First-principles data

Compound	Symmetry	Case	Theory	Remark	Theoretical E_gap [eV]	experiment
cadmium aluminum bismuth oxide Cd₂AlBiO₆	R3	in the Mg₂AlBiO₆ lattice	r2SCAN0	-	3.73	-
In4P3Sb	R3m	-	TASK	-	0.16	-
chalcopyrite MgSiAs2	I-42d	-	EV93	-	1.62	band gap 1.83 eV
In3GaS3Se3	R3	-2% biaxial strain in the (0001) plane	r²SCAN	doubtful: the gap is so narrow that the bands may be crossed or inverted	0.03	-
CdSc2ZrO	P4/mmm	on the lattice of MgSc2ZrO	WC	-	0.00	-
strontium chromium niobium oxide Sr₂CrNbO₆	C2/m	+3% [010] uniaxial strain	CAM-B3LYP	not the ground state	6.58	unstrained Sr2CrNbO6 (Fm-3m): band gap 2.36 eV (diffuse reflectance)
titanium niobium cobalt silicide TiNbCoSi₂	I4̄m2	pressure: 7.5 GPa	WC	-	0.00	-
LiO₂Cl	Cmcm	pressure: 2 GPa	LDA	-	2.11	-
MoNi	Pmma	+6.75% shear strain between [001] and [100]	HSE	-	0.00	-
sodium gallium telluride NaGaTe₂	P4̄m2	-	HSE	-	1.12	-
AsPO₂F₆	P1̄	pressure: 8 GPa	r2SCAN+D3(BJ)	-	6.08	-
strontium pyrotantalate (Sr₂Ta₂O₇)	Cmcm	pressure: 20 GPa	rVV10	-	2.78	Sr2Ta2O7 (Cmcm) at ambient pressure: band gap 4.6 eV
vanadium diboride (VB₂)	R3̄m	in the CrB₂ lattice	BEEF-vdW	-	0.00	unstrained VB2 (phase not stated): band gap 0 eV (metallic, no gap)
Ba₂Zn₂Al intermetallic	C2/m	-	LDA	-	0.00	-
WMoSiGe₃	Amm2	-	LDA	-	0.00	-
Pt₃TeS₃Se₂	P3m1	-	r2SCAN+D3(BJ)	-	0.00	-
LaRhSi3	Fmm2	-	r2SCAN+rVV10	-	0.00	LaRhSi3 (tI10 (BaNiSn3 type), I4mm): band gap 0 eV (a metal, no gap)
HgGa₄P₄Se	R3m	in the HgGa₄As₄Se lattice	r2SCAN+rVV10	-	0.61	-
beryllium mercury zinc selenide BeHgZnSe₃	Imm2	-	HSE	-	1.66	-
TiGeO4	Cmmm	-1.5% uniaxial strain along [001]	GLLB-SC	-	3.18	-
FeIr5	Cmmm	+2.4% uniaxial strain along [100], other dimensions held	HSE	-	0.00	-
copper indium aluminum selenide CuIn₄AlSe₈	P4̄2m	-	r²SCAN	-	0.61	-
SrLaSi4	I-4m2	-	HSE	-	0.00	-
TiOs₂Sn intermetallic	Fm3̄m	-	HSE	-	0.68	-
zirconium platinum germanide ZrPtGe	F4̄3m	-	AM05	-	1.22	-
Ag₂CdGeSeTe₃	Cm	-	Hartree-Fock	-	6.14	-
cesium sodium aluminum hydride Cs₂NaAlH₆	Fm3̄m	-	HSE	-	3.16	-
HfWPt₄ intermetallic	Pmmm	-	rev-vdW-DF2	-	0.00	-
ScRhCd₄ intermetallic	F4̄3m	-	HSE12	doubtful: the gap is so narrow that the bands may be crossed or inverted	0.08	-
MgCd4Se2Te3	I-4m2	-	WC	-	0.82	-
MgCu2Zn3	Cmmm	-	HSEsol	-	0.00	-
SrMgSe2	R-3m	+1.5% biaxial strain in the (0001) plane, other dimensions held	PBEsol0	-	3.52	-